We ran HSE on HfSiS4 (I41/amd) and found that its calculated energy gap is 2.65 eV.
When CdRbCl3 (P63/mmc) (+0.75% biaxial strain in the (10-10) plane) is calculated with ωB97X, the calculated energy gap is 9.65 eV.
When SnSi5 (I-4m2) (on the lattice of GeSi5) is calculated with HISS, the calculated energy gap is 0.88 eV.
As measured, CuInSe1.5S0.5 (alloy, I-42d) has a band gap of 1.1 eV (film, 295 K, optical transmission). We ran HSE on Cu2In2SSe3 (C2) and found that its calculated energy gap is 0.90 eV.
When HgAg2SiSTe3 (Cm) is calculated with HSEsol+SOC, the calculated energy gap is 1.00 eV.
When ZnMoN2 (P63/mmc) (+1.5% biaxial strain in the (10-10) plane) is calculated with HSE12s, the calculated energy gap is 0.78 eV.
When CaBa2Cl6 (P-62m) (on the lattice of Ba2SrCl6) is calculated with r²SCAN, the calculated energy gap is 4.82 eV.
In experiments on LaSe2 (P21/c), the band gap is 1.06 eV (film, optical transmission). We ran r2SCAN0+SOC on LaSe2 (Immm) (+0.75% biaxial strain in the (010) plane) and found that its calculated energy gap is 2.74 eV.
We ran LDA on GaCu2Pt (P4/mmm) and found that its calculated energy gap is 0.00 eV.
We ran B3PW91 on AlInPSb (Pmc21) and found that its calculated energy gap is 1.44 eV.
We ran vdW-DF2 on BiSrK (P4/nmm) and found that its calculated energy gap is 0.48 eV.
When Si4C3Ge (P-43m) (at 8 GPa) is calculated with HSE12, the calculated energy gap is 0.00 eV.